| Compound | Space group | System | Theory | Average volume per atom [Å³ per atom] | experiment |
|---|---|---|---|---|---|
| GeBrCl | P3m1 | - | r2SCAN | 28.9 | - |
| NaCaMgSbO | Pmmm | - | r2SCAN+rVV10 | 18.8 | - |
| Ca$_{4}$SbBr$_{5}$ | P2/m | - | r2SCAN+rVV10 | 32.0 | - |
| CsGaSe$_{2}$ | C2/c | - | HSE06 | 36.0 | - |
| CaCdSe$_{2}$ | R$\bar{3}$m | - | r2SCAN+rVV10 | 24.2 | - |
| Ga$_{8}$Bi$_{3}$Sb$_{5}$ | P$\bar{4}$ | - | r2SCAN+rVV10 | 29.6 | - |
| Cs2Zn2As2Cl | I4/mmm | - | r2SCAN | 28.3 | - |
| cinnabar HgTe | P3121 | - | r2SCAN | 32.7 | HgTe (F-43m): volume = 33.70 Å³/atom (diffraction) |
| Pb3As4O9 | R3m | - | HSE06 | 18.3 | - |
| Hf$_{2}$O | P$\bar{3}$m1 | - | r2SCAN | 15.3 | - |
| MgCo$_{2}$(AsO$_{4}$)$_{2}$ | C2/m | - | r2SCAN+U | 10.8 | - |
| VMn$_{5}$Al$_{2}$Si$_{10}$ | C2 | - | r2SCAN | 11.8 | - |
| Ga$_{3}$S$_{4}$ | Fd$\bar{3}$m | - | r2SCAN | 19.1 | - |
| Nb$_{2}$MoSe | P4/nmm | - | PBEsol | 17.6 | - |
| La2MgSiO6 | R-3 | - | HSE06 | 11.0 | - |
| ordered Ge$_{0.0625}$Si$_{0.9375}$C | I$\bar{4}$3m | - | HSE06 | 10.4 | - |
| LiBaIrF$_{6}$ | P2$_{1}$/c | - | r2SCAN | 13.9 | - |
| RbTlO$_{2}$ | R$\bar{3}$m | - | r2SCAN | 16.9 | - |
| Sr2Fe2O5 | Ima2 | - | r2SCAN | 13.5 | volume = 13.57 Å³/atom (diffraction) |
| ZrMoC$_{2}$ | P6$_{3}$/mmc | - | r2SCAN | 11.5 | - |
| CaPb4Te5 | I4/m | - | r2SCAN+rVV10 | 34.0 | - |
| Ni$_{2}$CrWO$_{8}$ | Pmma | - | r2SCAN | 12.0 | - |
| MgB2S4 | Imma | - | r2SCAN | 18.5 | - |
| Sc3Zr4Tc16Al | P3m1 | - | PBEsol | 16.4 | - |
| Bi$_{2}$O$_{3}$ | Pnma | - | r2SCANh | 16.6 | Bi2O3 (P-421c): volume = 16.88 Å³/atom (diffraction) |
| NH4Na2Tl3Be2InAlF14 | P1 | - | r2SCAN+rVV10 | 12.8 | - |
| MnRu$_{4}$Ga$_{2}$Ge$_{6}$ | I4$_{1}$22 | - | r2SCAN | 15.0 | - |
| Pt$_{2}$TiO$_{6}$ | Pnn2 | - | r2SCAN | 10.7 | - |
| BiInSe2 | R-3m | - | r2SCAN | 28.7 | - |
| NaLaSn$_{2}$(P$_{2}$S$_{6}$)$_{2}$ | P1 | - | r2SCAN | 23.4 | - |
| Ru2GaP | P21 | - | r2SCAN | 13.7 | - |
| BaPdCu | Pmmm | no spin | r2SCAN+rVV10 | 24.6 | - |